- FrCu3S2 (space group P-3m1): PET-MAD-S 1.6+D3(BJ) (machine-learned potential) (remark: doubtful: it relaxed to a cell whose proportions differ from the given one's by over 8%) stiffness matrix element C44 15.41 GPa, Poisson's ratio (Hill) 0.316, longitudinal sound velocity v_l (polycrystalline) 2.252 km s⁻¹, shear sound speed (polycrystalline) 1.168 km s⁻¹, elastic-constant Debye temperature T_D 129.5 K
- tetragonal Ag1 Cu2 Pd1 (space group P4/mmm): LDA bulk modulus B_0 181 GPa
- cubic Ag4 Bi1 Sb1 (space group F4̄3m): r²SCAN DOS near E_F (about ±0.2 eV) 0.341 states/eV per atom
- Au4Zn2Al (space group I4/mmm): revTPSS DOS near E_F (about ±0.2 eV) 0.292 states/eV per atom
- Cs2Cu2HfSe4 (space group C222): r²SCAN effective mass of electrons 0.54 m_0
- L12 ScIr₃ (space group Pm3̄m): PET-OMat-S (machine-learned potential) bulk modulus B_0 219 GPa
- rhombohedral As1 Bi1 Lu4 Sb2 (space group R3̄m), R3̄m ordered phase, 40% dissimilar pairs: r²SCAN cell volume per atom 27 A^3/atom
- hexagonal F3 La1 (space group P6₃/mmc): r²SCAN formation energy per atom -4.5 eV atom⁻¹; vs measured: F3 La1 (P-3c1): formation enthalpy = -1732 kJ/mol
- tetragonal Ba1 In6 Si2 (space group P4/mmm): r²SCAN formation energy per atom -0.1 eV atom⁻¹
- tetragonal Ba2 Cu4 Ga1 In3 (space group P4̄m2): LDA (remark: doubtful) DOS near E_F (about ±0.2 eV) 0.629 states/eV per atom
- tetragonal Al1 Ga6 Mg1 (space group P4/mmm), under 10 GPa pressure: WC DOS near E_F (about ±0.2 eV) 0.344 states/eV per atom
- rhombohedral Ni1 O3 Ti1 (space group R3): HSE06 (remark: doubtful: it includes the strain energy of another functional's geometry) formation energy per atom -2.5 eV atom⁻¹; vs measured: Ni1 O3 Ti1 (R-3): formation enthalpy = -1202 kJ/mol (298 K, Kubaschewski's thermochemical tables)
- cubic Hg1 Pd7 (space group Fm3̄m): GFN1-xTB (tight binding) (remark: without LO-TO splitting) maximum zone-center phonon frequency (no LO-TO splitting) 201 cm^-1
- orthorhombic Bi2 Te3 (space group Fmm2): r²SCANh calculated E_g (direct) 0.993 eV; vs measured: Bi2 Te3 (R-3m): smallest direct gap = 0.18 eV
- hexagonal Ge2 V1 (space group P6₂22), +2% (0001) biaxial strain, out-of-plane dimension fixed: PBEsol total energy per atom referenced to zero strain 11.63 meV/atom, mean biaxial stress (tension positive) 6.264 GPa
- monoclinic Cd4 S1 Se3 Te1 Zn1 (space group C2), Imm2 ordered phase, 20% dissimilar pairs: SevenNet-l3i5 (machine-learned potential) cell volume per atom 29 A^3/atom